Calculated properties

* Au2In3Sn (R3m), Bi atom occupying a Sn lattice site (BiSn), 1 of 4 replaced: PET-MAD-S 1.6 (machine-learned potential) substitution energy E_sub 0.30 eV
* Ge3CSi6 (Cm): PBEsol density 3.535 g/cm³, average nearest-neighbor distance 2.200 Å, unit-cell edge length a 12.41 Å, length of lattice vector b 3.758 Å, c lattice constant 9.218 Å, ∠(a, c) of the conventional cell 119.5 deg
* (100) TiVO4 surface (Cmmm), 12.8 Å slab: r²SCAN+D3(BJ)-ATM electron affinity χ 5.88 eV
* LiPtAl2 (Fm-3m): r2SCAN unit-cell edge length a 6.042 Å; vs measured: a = 5.991 Å (diffraction)
* In2Te5 (diindium pentatelluride) (Cmc2_1): PET-MAD-S 1.6+D3(BJ) (machine-learned potential) K0 19 GPa
* Ge (germanium) (P-3m1), substitutional Si atom (SiGe), -2% biaxial strain in the (0001) plane, 1/36 doping: PBEsol (remark: doubtful: it includes the strain energy of another functional's geometry) substitution energy E_sub 0.08 eV
* InGa3As3Sb (Cm): PBEsol average distance from Ga to its 4 nearest neighbors 2.522 Å
* (001) PtCuAl2 surface (P2_1), 14.5 Å slab: PBEsol average nearest-neighbor distance 2.513 Å, extent of the slab's atomic coordinates along the surface normal 12.91 Å, closest atom–atom distance 2.455 Å
* SnCuO2 (P4mm), 2D slab, thickness 1 layer: rVV10 (remark: doubtful) D(EF) 0.247 states/eV per atom
* CaN2 (I4/mmm), neutral Ca vacancy, 24-atom cell, N-rich: PBE defect formation enthalpy ΔHf 0.85 eV
* HfZr4N5 (I4/m), neutral interstitial N (N_{i}), 30-atom cell, μi = μi(pure element): MACE-MPA-0 (machine-learned potential) defect formation enthalpy ΔHf 3.27 eV
* Ba2ScTaO6 (Amm2), P atom occupying an O lattice site (PO) (next to 2 Ta), 1 of 18 replaced: SevenNet-0 (machine-learned potential) substitution energy E_sub 5.82 eV
* PtSb2 (platinum diantimonide) (P-3m1), (11-20) surface plane, 3.9 Å slab: PBE average DOS within approximately ±0.2 eV of the Fermi level 0.344 states/eV per atom
* YTaO4 (yttrium orthotantalate) (P2_1), (100) surface plane, 15.3 Å slab: MACE-MPA-0 (machine-learned potential) specific surface energy 0.94 J m-2
* t-barium tin tetrafluoride: PET-MAD-S 1.6+D3(BJ) (machine-learned potential) average volume per atom 16.8 Å³ per atom
* (100) HfTiSi2 surface (Pmn2_1), 3.7 Å slab: PW91 WF 4.17 eV
* rock-salt indium mononitride (Fm-3m), Sb atom occupying an In lattice site (SbIn), 1 of 16 replaced: PBEsol average DOS within approximately ±0.4 eV of the Fermi level 0.073 states/eV per atom
* MgSiO3 (magnesium metasilicate) (C2/m): PBEsol unit-cell edge length a 10.69 Å, length of lattice vector b 2.800 Å, c lattice constant 6.336 Å, density 3.635 g/cm³, average nearest-neighbor distance 1.777 Å, ∠(a, c) of the conventional cell 104.8 deg; vs measured: MgSiO3 (phase not stated): density 3.18 g/cm³
* (10-10) Al2Cu surface (P-3m1), 7.5 Å slab: PBEsol (remark: doubtful: it includes the strain energy of another functional's geometry) specific surface energy 1.28 J m-2
* (110) MgCdTe2 surface (I-42d), 11.4 Å slab: PBE+D3(BJ) (remark: doubtful: it includes the strain energy of another functional's geometry) specific surface energy 0.43 J m-2
* SnPtSSe3 (P3m1), P atom occupying a Se lattice site (PSe) (site 1 of 3), 1 of 12 replaced: PET-MAD-S 1.6 (machine-learned potential) (remark: doubtful: it includes the strain energy of another functional's geometry) substitution energy E_sub 0.89 eV
* (10-10) WTiN2 surface (P-3m1), 9.9 Å slab: PBEsol calculated bandgap energy 0.00 eV
* lautite (CuAsS), (100) surface plane, 16.9 Å slab: PBEsol calculated bandgap energy 0.00 eV
* YScN2 (P4/mmm): HSE06 calculated direct gap Eg,dir 0.958 eV